1. CsPbBr3 (cesium lead tribromide) (P4/mbm, no. 127), uniaxially strained by -2% along [001]: DFT-LDA calculated band-gap energy 1.83 eV
2. CaGeF6 (P-31c): HSE calculated band-gap energy 8.83 eV
3. C6H12 (P21/c, no. 14), under 2 GPa: rVV10 calculated band-gap energy 6.66 eV
4. PtTe (R-3m, no. 166), +0.75% shear deformation between [11-20] and [1-100]: vdW-DF-C09 calculated band-gap energy 0.00 eV [observed: unstrained PtTe (R-3m): band gap 0 eV (a metal, no gap)]
5. RuNi6Cu (P4/mmm, no. 123): HSE12 (remark: doubtful: it relaxed to a cell whose proportions differ from the given one's by over 8%) calculated band-gap energy 0.00 eV
6. AsCl5 (arsenic(V) chloride) (P63/mmc, no. 194), in the SbCl5 lattice: MS0 calculated band-gap energy 2.05 eV
7. BeMg3Se2Te2 (Pmm2): r2SCAN0 calculated band-gap energy 3.84 eV
8. Ge3SiC4 (P-6m2, no. 187), uniaxially strained by +2% along [11-20]: WC calculated band-gap energy 1.42 eV
9. SnPb3SSe3 (I4mm): BLYP calculated band-gap energy 0.55 eV
10. K6Na6BiAs3 (Cm, no. 8): r2SCAN0 calculated band-gap energy 1.33 eV
11. C10H10Br6IN2P (C2/m, no. 12), under 3 GPa: rVV10 calculated band-gap energy 0.00 eV
12. Sc2InS (R-3m), +1.5% uniaxial strain along [1-100]: DFT-LDA calculated band-gap energy 0.00 eV
13. Cd3PrBi2 (P-3m1, no. 164): PBEsol+SOC calculated band-gap energy 0.00 eV
14. wolframite indium orthoniobate: HSE calculated band-gap energy 4.81 eV
15. Sc5PdGe4 (P4/mmm, no. 123): HSE calculated band-gap energy 0.00 eV
16. CoFe (Cmme): DFT-LDA calculated band-gap energy 0.00 eV [observed: CoFe (phase not stated): band gap 0 eV (metallic, no gap)]
17. Sr3C (Cmme): HSE calculated band-gap energy 0.00 eV
18. RbAuC2 (P4/mmm, no. 123): HSE calculated band-gap energy 3.11 eV
19. AlInSi2S6 (P312, no. 149): rev-vdW-DF2 calculated band-gap energy 1.43 eV
20. Ge6Se5Te (C2/m), -3% uniaxial strain along [100]: GGA-PBEsol calculated band-gap energy 0.00 eV
21. Ag4SiGeS6 (P1, no. 1): evGW0@r2SCAN calculated band-gap energy 2.09 eV
22. Na3TeF (Pm-3m, no. 221), biaxial ε_∥ = +1.5%, (001) plane: HSE calculated band-gap energy 2.93 eV
23. Sr3Sb2P (P-62m, no. 189), +1.2% shear deformation between [1-100] and [11-20]: r²SCAN calculated band-gap energy 0.22 eV
24. Ti2NbSb (Ama2), -2.25% biaxial strain in the (001) plane: HSE calculated band-gap energy 0.00 eV